{"compound": "SnKP", "space_group": "P63mc, #186", "system": "neutral tin vacancy (VSn), periodic cell with 24 atoms", "method": "DFT (PBEsol)", "remark": "doubtful: the moment doesn't fit the electron count, so bands are partly filled on this k-mesh", "calculated widest gap near the Fermi level [eV]": 0.579, "calculated gap between filled and empty levels [eV]": 0.000}
{"compound": "NbPb2ScO6", "space_group": "Amm2, #38", "method": "r2SCAN0", "calculated widest gap near the Fermi level [eV]": 4.766, "calculated gap between filled and empty levels [eV]": 4.766, "lab value": "NbPb2ScO6 (alloy, Pm-3m): band gap = 3.2 eV (optical absorption edge)"}
{"compound": "beta-TaNO", "space_group": "P21/c, #14", "system": "neutral interstitial oxygen (O_i), periodic cell with 24 atoms", "method": "HSE06@PBE", "calculated widest gap near the Fermi level [eV]": 3.021, "calculated gap between filled and empty levels [eV]": 3.021, "lab value": "undoped TaNO (P21/c): band gap = 2.4 eV (powder, diffuse reflectance)"}
{"compound": "GaAlPAs", "space_group": "R3m", "system": "Sn substituting for Al, 1 in 7", "method": "DFT (PBEsol)", "calculated widest gap near the Fermi level [eV]": 1.062, "calculated gap between filled and empty levels [eV]": 0.000}
{"compound": "InGaB2N4", "space_group": "I-4", "method": "HSE06@PBE", "calculated widest gap near the Fermi level [eV]": 3.974, "calculated gap between filled and empty levels [eV]": 3.974}
{"compound": "germanium selenide", "system": "antimony replacing selenium (SbSe) in a sheet, 1 out of 18", "method": "HSE06 hybrid DFT", "calculated widest gap near the Fermi level [eV]": 1.038, "calculated gap between filled and empty levels [eV]": 0.000, "net spin moment of the cell [μB]": 1, "largest spin moment on one atom [μB]": 0.094}
{"compound": "SnGe2SiO8", "space_group": "Cmm2, #35", "system": "neutral oxygen vacancy (VO) (next to 2 Ge and 1 Sn), periodic cell with 24 atoms", "method": "DFT-LDA", "calculated widest gap near the Fermi level [eV]": 1.337, "calculated gap between filled and empty levels [eV]": 1.337}
{"compound": "Al3PAs2", "space_group": "Cm, #8", "system": "neutral interstitial phosphorus (P_i), periodic cell with 36 atoms", "method": "HSE06 hybrid DFT", "calculated widest gap near the Fermi level [eV]": 0.635, "calculated gap between filled and empty levels [eV]": 0.574, "net spin moment of the cell [μB]": 0.999, "largest spin moment on one atom [μB]": 0.154}
{"compound": "bismuth oxyselenide", "space_group": "I4/mmm, #139", "system": "neutral bismuth vacancy (VBi), periodic cell with 25 atoms", "method": "DFT (PBEsol)", "calculated widest gap near the Fermi level [eV]": 1.155, "calculated gap between filled and empty levels [eV]": 0.000}
{"compound": "Al5GaN6", "space_group": "R3, #146", "method": "mBJ", "calculated widest gap near the Fermi level [eV]": 4.925, "calculated gap between filled and empty levels [eV]": 4.925}
{"compound": "ferroelectric lithium niobate", "space_group": "R3c, #161", "method": "DFT (PBE)", "calculated widest gap near the Fermi level [eV]": 3.544, "calculated gap between filled and empty levels [eV]": 3.544, "lab value": "optical gap = 3.78 eV (ferroelectric, direct, optical absorption)"}
{"compound": "In2Si25C27", "space_group": "Imm2, #44", "system": "pair arrangement: intermediate", "method": "HSE06 hybrid DFT", "calculated widest gap near the Fermi level [eV]": 1.728, "calculated gap between filled and empty levels [eV]": 0.000, "largest spin moment on one atom [μB]": 0.117}
{"compound": "ordered Hf0.5Zr0.5O2", "space_group": "Cmmm, #65", "method": "HSE06@PBE", "calculated widest gap near the Fermi level [eV]": 5.638, "calculated gap between filled and empty levels [eV]": 5.638}
{"compound": "Mo2SSe2Te", "space_group": "P3m1", "system": "Br substituting for Se (site 1 of 2), 1 in 8", "method": "r2SCAN+D3(BJ)", "calculated widest gap near the Fermi level [eV]": 0.223, "calculated gap between filled and empty levels [eV]": 0.000}
{"compound": "Cd4Zn2S3Se3", "space_group": "P3m1", "system": "As substituting for S (next to 1 Cd and 3 Zn), 1 in 9", "method": "DFT (PBEsol)", "remark": "doubtful: the moment doesn't fit the electron count, so bands are partly filled on this k-mesh", "calculated widest gap near the Fermi level [eV]": 0.662, "calculated gap between filled and empty levels [eV]": 0.000}
{"compound": "Ge2Si5", "space_group": "P1, #1", "system": "neutral germanium antisite on the silicon site (GeSi) (site 9 of 10), periodic cell with 28 atoms", "method": "HSE06 hybrid DFT", "calculated widest gap near the Fermi level [eV]": 1.105, "calculated gap between filled and empty levels [eV]": 1.105}